Formula, Space group, Case, Method, Remark, Result, observed
Ga₂Cu₂Pa, I4/mmm, -, DFT (r2SCAN), -, density 9.93 g/cm³; energy above competing phases 7 meV/atom; cohesive energy 4.27 eV/atom; states at Fermi level 0.54 per eV per atom, -
Pd₈Ta, I4/mmm, -, OFR2, -, net magnetic moment 0.00 μB per atom, -
Zn₃Rh₂Ni, P3̄m1, -, r2SCAN+rVV10, -, net magnetic moment 0.00 μB per atom, -
cadmium metavanadate (CdV₂O₆), C2/m, -, hybrid DFT (HSE06), -, net magnetic moment 0.00 μB per atom, -
Ti₈NH₂, P3̄m1, -, DFT (r2SCAN), -, share of the equilibrium shape on {0001} 12.9 %, -
Al₅Fe₂Ti, I4/mmm, (112) facet, DFT (r2SCAN), -, surface energy 1.72 J/m², -
Ga₅Ru₆Ta, Cmmm, -, DFT (r2SCAN), -, formation energy -0.46 eV per atom, -
Ag6SiO4(SO4), I41/amd, -, DFT (r2SCAN), -, density 6.39 g/cm³; energy above competing phases -13 meV/atom; cohesive energy 4.05 eV/atom, -
Sr2AgScO4, P4/mmm, -, hybrid DFT (HSE06), -, calculated least direct gap 3.23 eV, -
CoCu₇Sr₁₆O₂₈, P1, -, r2SCAN+U, -, density 5.41 g/cm³; energy above competing phases 7 meV/atom, -
magnesium dicarbide (MgC₂), P4₂/mnm, -, r2SCAN+rVV10, -, formation energy 0.31 eV per atom, formation enthalpy 87.864 kJ/mol (298 K)
InLa₂Te, P4/mmm, -, DFT (r2SCAN), -, bulk modulus 53 GPa, -
ZrSc₃Si₈, Pmm2, -, DFT (r2SCAN), with most of the surface rearranged, elongation of the equilibrium shape 1.06; flatness of the equilibrium shape 1.036; share of the equilibrium shape on its main form of face 19 %; mean surface energy of the equilibrium shape 1.41 J/m²; formation energy of a 5 nm particle -0.364 eV per atom; sphericity of the equilibrium shape 0.95, -
PbFe₂As₂O₁₀H₂, Cc, -, r2SCAN+U, -, volume 11.6 Å³ per atom, PbFe2As2O10H2 (C2/m): volume 11.50 Å³/atom (diffraction)
Y₆TeO₁₂, R3̄, -, r2SCAN+rVV10, -, shear modulus 77 GPa; Young's modulus 199 GPa, -
ordered Mg₀.₂₅Zn₀.₇₅O, Pm3̄m, -, DFT (r2SCAN), -, shear modulus 88 GPa; Young's modulus 229 GPa, -
W₈Sn₇RhO₃₂, C2, (001) facet, DFT (r2SCAN), -, surface energy 0.47 J/m², -
Ga₂Sr₃P₄, C2/c, (101) facet, DFT (r2SCAN), -, ionization potential 3.86 eV, -
MgBeSn2As4, I-4, Zr on Sn's site, "the study of a defect (r2SCAN+rVV10, against HSE06's band edges)", -, "defect's formation energy in mid-gap, under the growth that favours it 1.72 eV; defect's formation energy in mid-gap on its cheapest site, under the growth that favours it 1.72 eV", -
BiNi₂Ho₅, I4/mcm, -, DFT (r2SCAN), -, volume 24.2 Å³ per atom, -
MoNbB, Cmcm, -, DFT (r2SCAN), -, density 8.59 g/cm³; energy above competing phases 42 meV/atom; cohesive energy 6.64 eV/atom; states at Fermi level 0.38 per eV per atom, -
Lu₂H₃P₃O₉, Pnma, -, DFT (r2SCAN), -, hole self-trapping energy 0.964 eV; depth of the self-trapped hole's level 2.57 eV, -
V2O3, C2/c, -, "harmonic phonons (r2SCAN+U, with PBEsol+U's Born charges)", -, "lowest optical phonon at Γ (negative if imaginary) by r2SCAN+U 221 cm⁻¹; highest phonon at Γ without the LO shift by r2SCAN+U 651 cm⁻¹; lowest phonon among the waves that double the cell (negative if imaginary) by r2SCAN+U 130 cm⁻¹; most imaginary phonon (negative, or 0 if there is none) by r2SCAN+U 0 cm⁻¹; top of the phonon spectrum by r2SCAN+U 697 cm⁻¹; mean phonon frequency by r2SCAN+U 389 cm⁻¹", -
CdAg₂GeTeSe₃, Cm, -, r2SCAN+rVV10, -, bulk modulus 47 GPa, -
AgMo2SbO8, C2/m, -, "r2SCAN+rVV10, averaged at 300 K", -, mean hole mass 1.79 mₑ, -
AuCu3-type Tl₃Y, Pm3̄m, (211) facet, DFT (r2SCAN), -, work function 3.70 eV, -
PdMg₈, I4/mmm, -, r2SCAN+rVV10, -, volume 20.4 Å³ per atom, -
anti-PbCl2-type dicesium selenide, -, -, r2SCAN+rVV10, -, bulk modulus 14 GPa, -
K2Sb4S7, C2/c, -, DFT (r2SCAN), -, volume 28.1 Å³ per atom, volume 27.20 Å³/atom (diffraction)
Sc₇La₈CaO₂₄, P1̄, (201) facet, DFT (r2SCAN), -, surface energy 1.13 J/m², -
tantalum orthoborate (TaBO₄), I4₁/amd, -, "r2SCAN, of the electrons alone, at long wavelengths", -, birefringence 0.005; refractive index 2.187, -
LiGdO2, Pnma, -, DFT (r2SCAN), -, calculated band gap 4.67 eV, -